Calculated properties

## Ga2Al3P5 (R3m)
r²SCAN results
formation enthalpy: -0.66 eV per atom

## Ba2AuO2Br (R-3m, no. 166)
GGA-PBEsol results
formation enthalpy: -2.09 eV per atom

## LaCoBN (P4/nmm)
r²SCAN results
formation enthalpy: -1.02 eV per atom

## Lu7InO12 (Pm, no. 6)
r²SCAN results
formation enthalpy: -3.48 eV per atom

## MgScInSi (Pmmm, no. 47)
HSE results
formation enthalpy: -0.31 eV per atom

## MgLaAg2Al (I-4m2, no. 119)
HSE results
formation enthalpy: -0.28 eV per atom

## HgZn5S4Te2 (Cm, no. 8)
GGA-PBEsol results
formation enthalpy: -0.53 eV per atom

## MgCd5Te6 (Pm, no. 6)
MACE-MPA-0 (machine-learned potential) results
formation enthalpy: -0.56 eV per atom

## Sn7Ge9 (P3m1, no. 156)
TM results
remark: doubtful: it includes the strain energy of another functional's geometry
formation enthalpy: 0.08 eV per atom

## HfTi2NbN4 (P3m1, no. 156)
r²SCAN results
formation enthalpy: -1.68 eV per atom

## wolframite-type GaNbO4
optPBE-vdW results
formation enthalpy: -2.55 eV per atom

## CsRb2AgF4 (Imm2, no. 44)
vdW-DF3-opt2 results
formation enthalpy: -2.36 eV per atom

## CuInS2 (P3m1)
WC results
formation enthalpy: -0.44 eV per atom
observed: CuInS2 (I-42d): formation enthalpy -221.7 kJ/mol

## LaSeCl (Pnma, no. 62)
LDA results
remark: doubtful: it includes the strain energy of another functional's geometry
formation enthalpy: -2.34 eV per atom

## LaIrSn3 (I4mm)
HSE results
formation enthalpy: -0.68 eV per atom

## Zn7S6Se (R3m)
r2SCAN+D3(BJ) results
formation enthalpy: -1.00 eV per atom